{"compound": "C14H12Ag2F6N4O4", "space_group": "P-1", "method": "optPBE-vdW", "remark": "doubtful: it includes the strain energy of another functional's geometry", "energy of formation [eV/atom]": -0.57}
{"compound": "CrSBr", "space_group": "C2/m", "method": "DFT (LDA)", "largest spin moment on one atom [μB]": 3.277, "experimental value": "CrSBr (orthorhombic FeOCl-type, Pmmn): ordered moment = 3.09 μB (for Cr, 1.8 K, neutron powder diffraction)"}
{"compound": "W2CoNiSi2", "space_group": "R-3m", "method": "DFT-HSE06", "volume [Å³/atom]": 14.4}
{"compound": "ZnP2", "space_group": "R3m", "system": "biaxially strained by +1% in the (11-20) plane, cell otherwise fixed", "method": "BEEF-vdW", "density of states within about 0.2 eV of the Fermi level [states/eV per atom]": 0.361, "mean Fermi velocity [10⁵ m/s]": 8.534}
{"compound": "Hg4Zn3Te7", "space_group": "R3m", "system": "R3m ordering, 29% unlike pairs", "method": "DFT-HSE06", "calculated band gap [eV]": 0.50}
{"compound": "ZnCd3SeTe3", "space_group": "Amm2", "method": "PET-MAD-S 1.6 (machine-learned potential)", "lowest optical phonon at the zone centre (negative if imaginary) [cm⁻¹]": 31.86}
{"compound": "Ag2MnSiSe4", "space_group": "I-4", "method": "mBEEF", "net moment [μB/atom]": 0.00}
{"compound": "C6H22F4N2Sn", "space_group": "P-1", "method": "DFT-r2SCAN", "remark": "doubtful", "hole mass (harmonic mean over directions) [m_e]": 6.119}
{"compound": "La5Cd2Sn", "space_group": "I4/mcm", "system": "-3.6% biaxial strain in the (001) plane, other dimensions held", "method": "mBEEF", "calculated band gap [eV]": 0.00}
{"compound": "LiMnAs", "space_group": "P4/nmm", "method": "revTPSS", "remark": "not the ground state", "net moment [μB/atom]": 0.98}
{"compound": "CdAlNO", "space_group": "Pmc2_1", "method": "TASK", "mean electron mass [m_e]": 0.28}
{"compound": "WSn3S2Se6", "space_group": "P3m1", "method": "rev-vdW-DF2", "density of states within about 0.4 eV of the Fermi level [states/eV per atom]": 0.269}